Formula	Space group	System	experiment	Method	Volume [Å^3/atom]
orthorhombic C4H6I2N2Zn	#63	at 4 GPa	C4H6I2N2Zn (Cmcm) at ambient pressure: volume 17.37 Å³/atom (220 K, diffraction)	HSE06+D3	13.8